Computed values

- YRu2Ga3 (space group P6/mmm): DFT-HSE06 lowest q = 0 optical phonon frequency ν_opt (minus sign if imaginary) 71.63 cm⁻¹
- trigonal Ba₃Ti₂SnO₉ (space group P-3m1, trigonal): DFT-PBEsol second-order elastic constant C33 319.7 GPa, second-order elastic constant C44 104.6 GPa, polycrystalline Poisson's ratio ν (Hill average) 0.239, longitudinal sound velocity vl (polycrystalline) 6.912 km s⁻¹, polycrystalline transverse sound velocity 4.050 km s⁻¹, Debye temperature ΘD from the average sound velocity 568.7 K
- Co2RhNi3Mg6 (space group Immm), +1% biaxial strain in the (001) plane: PET-MAD-S 1.6 (machine-learned potential) atomic volume 13.8 Å^3/atom
- rutile tin dioxide, +3% biaxial strain in the (100) plane: mBJ calculated minimum direct band gap 2.691 eV [expt.: unstrained SnO2 (rutile, P42/mnm): band gap = 3.7 eV (0 K)]
- tetragonal Mg₃ZnO₄ (space group P4/nmm, tetragonal), -2.25% biaxial strain in the (001) plane: rigid-ion Morse (force field) atomic volume 9.2 Å^3/atom
- monoclinic AgHg₂InSe₄ (space group Cm, monoclinic): PET-OMat-S (machine-learned potential) bulk modulus B 40 GPa
- orthorhombic Au₂TeSe (space group Cmc2₁, orthorhombic): DFT-HSE06 (remark: doubtful: it relaxed to a cell whose proportions differ from the given one's by over 8%) electronic DOS in a window of about ±0.4 eV centered on the Fermi energy 0.215 states/eV per atom, maximum zone-centre vibrational frequency of the computational cell 181.8 cm⁻¹
- tetragonal SrCr₂C₂ (space group I4/mmm, tetragonal): r2SCAN+SOC electronic DOS in a window of about ±0.2 eV centered on the Fermi energy 0.469 states/eV per atom, largest local spin magnetic moment μ_spin 2.073 μ_B, maximum absolute local orbital moment 0.004 μ_B
- tetragonal Ti₄RhAu₃ (space group I4/mmm, tetragonal): DFT-PBEsol lowest q = 0 optical phonon frequency ν_opt (minus sign if imaginary) 57.76 cm⁻¹
- tetragonal HfNb₂N (space group P4/nmm, tetragonal), +3% biaxial strain in the (001) plane: DFT-PBEsol (remark: doubtful: the average over energy may be far from the value at the Fermi level itself, and can even change the other way) electronic DOS in a window of about ±0.2 eV centered on the Fermi energy 0.662 states/eV per atom
- trigonal Ba₃SrTa₂O₉ (space group P-3m1, trigonal): DFT-HSE06 calculated minimum direct band gap 5.028 eV
- tetragonal Rb₂MnSnS₄ (space group I-42m, tetragonal): DFT (LDA) largest local spin magnetic moment μ_spin 4.658 μ_B
- tetragonal Ni₂B (dinickel boride) (space group I4/mcm, tetragonal): DFT (LDA) lowest q = 0 optical phonon frequency ν_opt (minus sign if imaginary) 154.6 cm⁻¹
- cubic CaZnAl (space group F-43m, cubic): DFT-HSE06 (remark: without LO-TO splitting) highest-frequency Γ mode without LO–TO splitting 215 cm⁻¹
- Ca3CoC4 (space group C2/m): DFT-r2SCAN formation energy -0.20 eV atom⁻¹
- hexagonal-diamond germanium (space group P6₃/mmc, hexagonal), +2% uniaxial strain along [1-100], other dimensions held: DFT (LDA) (remark: without LO-TO splitting) highest-frequency Γ mode without LO–TO splitting 289 cm⁻¹ [expt.: unstrained Ge (4-layer polytype, P63/mmc): highest zone-centre phonon = 299 cm⁻¹ (powder, Raman)]
- PbMgSSe (space group C2/m): evGW0@r2SCAN calculated minimum direct band gap 2.880 eV
- hexagonal ZnTe (zinc telluride) (space group P6₄22, hexagonal), -0.8% uniaxial strain along [1-100]: DFT-r2SCAN average strain perpendicular to the loading direction 0.200 %
- Al4NP2Sb (space group P-4m2): DFT-PBEsol (remark: without LO-TO splitting) highest-frequency Γ mode without LO–TO splitting 474 cm⁻¹
- trigonal CdSn₂Se₂Te (space group P3m1, trigonal), +3% biaxial strain in the (0001) plane: DFT-PBEsol strain energy 10.05 meV/atom, mean in-plane stress σ∥ (positive = tensile) 2.046 GPa
- MgLuZn (space group P-62m): vdW-DF-cx atomic volume 20.7 Å^3/atom
- monoclinic MgCdZn₂SeS₃ (space group Cm, monoclinic): MACE-MPA-0+D3(BJ) (machine-learned potential) formation energy -0.92 eV atom⁻¹
- tetragonal CsLi₂TeBr (space group I4mm, tetragonal): DFT-r2SCAN atomic volume 31.1 Å^3/atom
- tetragonal Fe₅SiAs (space group P4/mmm, tetragonal), -2% biaxial strain in the (001) plane: DFT-PBEsol magnetic moment 1.28 Bohr magnetons per atom